At the DFT (r2SCAN) level, Pd<sub>3</sub>P<sub>2</sub>O<sub>8</sub> (P-1) shows a formation energy per atom of -1.44 eV atom⁻¹.
According to PET-OMat-S (machine-learned potential), CaSnCl<sub>6</sub> (R-3) has a formation energy per atom of -1.64 eV atom⁻¹.
At the PET-MAD-S 1.6 (machine-learned potential) level, Mg<sub>6</sub>Zn<sub>4</sub>CdSi (Cmmm) shows a formation energy per atom of -0.04 eV atom⁻¹.
At the vdW-DF-cx level, Sc<sub>2</sub>AgCu<sub>2</sub> (I4/mmm) (remark: doubtful: it includes the strain energy of another functional's geometry) shows a formation energy per atom of -0.26 eV atom⁻¹.
According to DFT (r2SCAN), RuNi<sub>12</sub>Ga<sub>3</sub> (P4/mmm) has a formation energy per atom of -0.19 eV atom⁻¹.
According to LAK, Pd2PtZn2O8 (C2/m) has a formation energy per atom of -1.00 eV atom⁻¹.
According to hybrid DFT (HSE06), MoPd<sub>7</sub> (P-6m2) has a formation energy per atom of -0.06 eV atom⁻¹.
At the SevenNet-l3i5+D3(BJ) (machine-learned potential) level, C5Cl3BrOS (P21/c) shows a formation energy per atom of -0.18 eV atom⁻¹.
At the SevenNet-0 (machine-learned potential) level, IrCo5Ni4 (P3m1) shows a formation energy per atom of 0.07 eV atom⁻¹.
According to r2SCAN+SOC, CsBe4As3 (P4/mmm) (remark: doubtful: it includes the strain energy of another functional's geometry) has a formation energy per atom of -0.35 eV atom⁻¹.
According to DFT (r2SCAN), La<sub>3</sub>Ni<sub>2</sub>O<sub>6</sub> (I4/mmm) has a formation energy per atom of -2.76 eV atom⁻¹.
According to DFT (PBEsol), ScIrNiGe<sub>2</sub> (I-4m2) has a formation energy per atom of -0.60 eV atom⁻¹.
According to DFT (PBEsol), Sn<sub>2</sub>BiSbS<sub>5</sub> (Cmc2<sub>1</sub>) has a formation energy per atom of -0.30 eV atom⁻¹.
According to DFT (PBEsol), NaRuO<sub>3</sub> (R-3c) (remark: not the ground state; doubtful) has a formation energy per atom of -1.27 eV atom⁻¹.
At the DFT (PBEsol) level, K<sub>2</sub>AuLiTe<sub>2</sub> (C2/m) shows a formation energy per atom of -0.75 eV atom⁻¹.
According to vdW-DF-C09, Mo<sub>2</sub>Nb<sub>2</sub>CN (P3m1) (remark: doubtful: it includes the strain energy of another functional's geometry) has a formation energy per atom of -0.56 eV atom⁻¹.
According to hybrid DFT (HSE06), Na6CrS4 (P63mc) (remark: doubtful: it includes the strain energy of another functional's geometry) has a formation energy per atom of -1.09 eV atom⁻¹.
At the DFT (LDA) level, Ag<sub>2</sub>CdGeSeTe<sub>3</sub> (Aem2) (Cm ordered phase, 42% dissimilar pairs) (remark: doubtful: it includes the strain energy of another functional's geometry) shows a formation energy per atom of 0.02 eV atom⁻¹.
At the rev-vdW-DF2 level, MoSnTe<sub>4</sub> (Cmc2<sub>1</sub>) shows a formation energy per atom of -0.03 eV atom⁻¹.
According to MACE-MPA-0 (machine-learned potential), Cu<sub>4</sub>Hg<sub>2</sub>SnGeS<sub>8</sub> (Amm2) has a formation energy per atom of -0.29 eV atom⁻¹.
According to SG4, ScCuTe<sub>2</sub> (R-3m) has a formation energy per atom of -0.62 eV atom⁻¹.
According to r2SCAN+D3(BJ)-ATM+SOC, In<sub>5</sub>N<sub>3</sub>As<sub>2</sub> (C2) has a formation energy per atom of -0.10 eV atom⁻¹.
According to hybrid DFT (HSE06), In3BP3As (Amm2) (remark: doubtful: it includes the strain energy of another functional's geometry) has a formation energy per atom of -0.01 eV atom⁻¹.
At the optB86b-vdW level, Re<sub>2</sub>Sn<sub>2</sub>S<sub>7</sub>Se (P3m1) (remark: doubtful: it includes the strain energy of another functional's geometry) shows a formation energy per atom of -0.33 eV atom⁻¹.
At the DFT (r2SCAN) level, ScNiTiSi<sub>2</sub> (C2/m) shows a formation energy per atom of -0.85 eV atom⁻¹.
According to PET-OMat-S (machine-learned potential), CoPdSi<sub>4</sub> (P4/mmm) has a formation energy per atom of -0.35 eV atom⁻¹.
At the DFT (LDA) level, BaYSe<sub>2</sub>Cl (P4/mmm) shows a formation energy per atom of -2.05 eV atom⁻¹.
According to DFT (PBEsol), Cd<sub>2</sub>Hg<sub>2</sub>SSe<sub>2</sub>Te (Amm2) has a formation energy per atom of -0.35 eV atom⁻¹.
According to DFT (r2SCAN), Rh4CoAl5 (P4/mmm) (remark: doubtful: it includes the strain energy of another functional's geometry) has a formation energy per atom of -1.05 eV atom⁻¹.
At the RPA@r2SCAN level, Ti2V3N5 (P-6m2) (remark: doubtful: it includes the strain energy of another functional's geometry) shows a formation energy per atom of -1.23 eV atom⁻¹.
According to SevenNet-l3i5 (machine-learned potential), Cs<sub>2</sub>UO<sub>4</sub> (Cmmm) has a formation energy per atom of -2.54 eV atom⁻¹. Measurements on Cs2UO4 (I4/mmm) find a formation enthalpy of -1931 kJ/mol, or -2.859 eV/atom (298.15 K).
At the DFT (PBEsol) level, Hf<sub>2</sub>VRu (P4/mmm) (remark: not the ground state) shows a formation energy per atom of -0.29 eV atom⁻¹.